LDA gives trigonal ZnMgO2 (space group P3m1) (+1.5% (0001) biaxial strain) a static dielectric constant of 7.7. PBEsol gives Ba2HfZrO6 (space group P4/mmm) (-1.5% uniaxial strain along [110], other dimensions held) a static dielectric constant of 50.5. PBEsol predicts that elpasolite LuNaCs2Cl6 has a static dielectric constant of 9.3. PBEsol gives tetragonal Y2O2Te (space group I4/mmm) (+2% (001) biaxial strain) a static dielectric constant of 28.0. PBE predicts that trigonal BiLaS3 (space group P3m1) (lattice parameters set to LaYS3 values) (remark: doubtful) has a static dielectric constant of 30.0. PBE+D3(BJ)-ATM predicts that rutile GeO2 (space group P42/mnm) (-0.5% biaxial strain in the (001) plane) has a static dielectric constant of 14.3. When unstrained GeO2 (P42/mnm) is measured, the static permittivity is 14.5 (single crystal, in the basal plane, infrared reflectance). r2SCAN predicts that A-type La2O3 (-3% (0001) biaxial strain) has a static dielectric constant of 22.9. Experiment gives unstrained La2O3 (hexagonal, P-3m1) a static permittivity of 30. PBE+D3(BJ) predicts that CdI2-type HfS2 (-0.8% (0001) biaxial strain) has a static dielectric constant of 30.3. Experimentally, unstrained HfS2 (CdI2 type, P-3m1) has a static permittivity of 20.5 (in the basal plane, 298 K, from oscillator fit to reflectance, infrared reflectance). PBE+D3(BJ) predicts that CdCl2 (space group R-3m) (-1% uniaxial strain along [11-20]) has a static dielectric constant of 7.0. PBE+D3(BJ) gives trigonal Mo2ZrO8 (space group P-3m1) (+1.5% biaxial strain in (0001), no Poisson relaxation) a static dielectric constant of 13.3. PBE+D3(BJ) gives monoclinic SnSSe (space group Cc) (remark: doubtful) a static dielectric constant of 12.9. PBEsol gives monoclinic Ti2Sc2O7 (space group C2/m) ([100] axis strained uniaxially by +0.75%) a static dielectric constant of 15.9.